First-principles data

rhombohedral Ti₂TlC (R-3m)
functional: r2SCAN
V/N: 15.3 Å3/atom

BiCuTeSe (R3m)
functional: r2SCAN
V/N: 27.9 Å3/atom

trigonal Sc₄In₂O₉ (P-3c1)
functional: r2SCAN
V/N: 12.1 Å3/atom

trigonal tin(II) bromide (SnBr₂) (P-3m1)
functional: r2SCAN
V/N: 35.9 Å3/atom

orthorhombic RaCu₂O₄ (Cmmm)
functional: r²SCAN+U
V/N: 16.6 Å3/atom

trigonal Sc₅S₄Cl₂ (P-3m1)
functional: r2SCAN
V/N: 19.4 Å3/atom

trigonal TlPb₂ (P-3m1)
functional: r2SCAN
V/N: 31.0 Å3/atom

CuVO2 (C2/m)
functional: r²SCAN+U
V/N: 11.3 Å3/atom

orthorhombic IrPTe (Pca2₁)
functional: r2SCAN
V/N: 18.7 Å3/atom

tetragonal lanthanum vanadate
functional: r²SCAN+U
V/N: 15.2 Å3/atom
lab value: LaVO4 (P21/c): volume 13.90 Å³/atom (293 K, diffraction)

ScAlO3 (C2/m)
functional: r2SCAN
V/N: 11.2 Å3/atom
lab value: ScAlO3 (Pnma): volume 9.30 Å³/atom (293 K, diffraction)

trigonal LaZnAl₃As₄O (P3m1)
functional: PBEsol
V/N: 21.4 Å3/atom

orthorhombic RhAsSe (Pbca)
functional: r²SCAN+rVV10
V/N: 17.9 Å3/atom

tetragonal Zn₁₀Si₉P₁₆Te₄ (I-4)
functional: r²SCANh
V/N: 20.4 Å3/atom

monoclinic SrMgZnN₂ (C2/m)
functional: r2SCAN
V/N: 15.3 Å3/atom

LiW3Te3 (P63/m)
functional: r²SCAN+rVV10
V/N: 23.6 Å3/atom

RbLi2ErBr4Cl2 (C2)
functional: r²SCAN+rVV10
V/N: 31.0 Å3/atom

cubic PmPd₇H₂ (Fm-3m)
functional: r2SCAN
V/N: 13.5 Å3/atom

rhombohedral AgSb₃ (R-3m)
functional: r²SCAN+rVV10
V/N: 25.9 Å3/atom

rhombohedral Sb2Se3 (R-3m)
functional: r²SCAN+rVV10
V/N: 27.2 Å3/atom
lab value: Sb2Se3 (Pnma): volume 26.92 Å³/atom (diffraction)

tetragonal Zn₂SbI (I-42d)
functional: HSE06+D3
V/N: 29.7 Å3/atom

cubic Na₁₂MgZn₁₂In₄Ge₁₆ (I-43m)
functional: r2SCAN
V/N: 21.4 Å3/atom

rhombohedral Lu₃HfTe₄ (R-3m), spin polarisation off
functional: r²SCAN+rVV10
V/N: 26.2 Å3/atom

rhombohedral Tb₄ZrAl₁₅ (R-3m)
functional: r2SCAN
V/N: 18.8 Å3/atom